Calculated properties

1. ordered Ta0.5Nb0.5PtPd4 in C2/m, uniaxial strain ε = +4.5% along [100]: HSE average volume per atom 15.4 Å³ per atom
2. VPt3 in Pm-3m, +2% uniaxial strain along [111]: HSE average volume per atom 15.0 Å³ per atom [experimental value: unstrained VPt3 (Pm-3m): volume 14.49 Å³/atom (diffraction)]
3. ordered BiSeI0.25Br0.75 in Cm: r2SCAN+D3(BJ) average volume per atom 33.2 Å³ per atom
4. HfTiZn in P4/nmm: r²SCAN average volume per atom 17.8 Å³ per atom
5. Zr2FeGe in P21/m: SevenNet-0 (machine-learned potential) average volume per atom 18.1 Å³ per atom
6. PdSn in Cmcm: BEEF-vdW average volume per atom 20.1 Å³ per atom [experimental value: PdSn (Pnma): volume 18.74 Å³/atom (diffraction)]
7. Ag2SnPbBr6 in Cm, (001) biaxial strain, ε = -1%: GGA-PBEsol average volume per atom 34.6 Å³ per atom
8. ScNbSe4 in P2/c: SevenNet-l3i5 (machine-learned potential) average volume per atom 24.4 Å³ per atom
9. Au2CaSiSe2Te2 in C2: rev-vdW-DF2 (remark: doubtful: the cell's symmetry or starting geometry may have kept it from a lower structure) average volume per atom 26.8 Å³ per atom
10. CoAuIn4 in P4/mmm: GGA-PBEsol average volume per atom 21.0 Å³ per atom
11. K2CdSnS4 in I-42m, pressurized to 3 GPa: SevenNet-l3i5 (machine-learned potential) average volume per atom 24.0 Å³ per atom
12. CsLaTe2 in R3m, uniaxial strain ε = +1.2% along [11-20]: r²SCAN average volume per atom 44.3 Å³ per atom
13. CaMgAu2 in P4/mmm: r²SCAN average volume per atom 20.5 Å³ per atom
14. Zn2OS in Pmmn: r²SCAN average volume per atom 13.5 Å³ per atom
15. ordered Cd0.4Mg0.6S0.4Te0.6 in R3m: rSCAN average volume per atom 29.9 Å³ per atom
16. ordered ScTa0.5Nb0.5Ge in P-4m2: GGA-PBEsol average volume per atom 18.5 Å³ per atom
17. ScZrTaO6 in P42nm, (001) biaxial strain, ε = +2.4%: HSE average volume per atom 12.5 Å³ per atom
18. GeSi6C in R3m, pressurized to 15 GPa: GFN1-xTB (tight binding) average volume per atom 17.6 Å³ per atom
19. ordered In0.5Ga0.5As in R-3m: PET-OMat-S (machine-learned potential) average volume per atom 27.3 Å³ per atom
20. Si3C in C2/m, (001) biaxial strain, ε = +1.5%: HSE average volume per atom 15.2 Å³ per atom
21. CuPb2As3 in Cc: GGA-PBEsol average volume per atom 27.0 Å³ per atom
22. NbVMo2 in Imm2: HSE12s average volume per atom 15.3 Å³ per atom
23. ZrC in P6/mmm: LDA average volume per atom 13.1 Å³ per atom [experimental value: ZrC (Fm-3m): volume 12.98 Å³/atom (298 K, diffraction)]
24. ordered Ga2S2Te0.5Se0.5 in Imm2: r²SCAN average volume per atom 25.4 Å³ per atom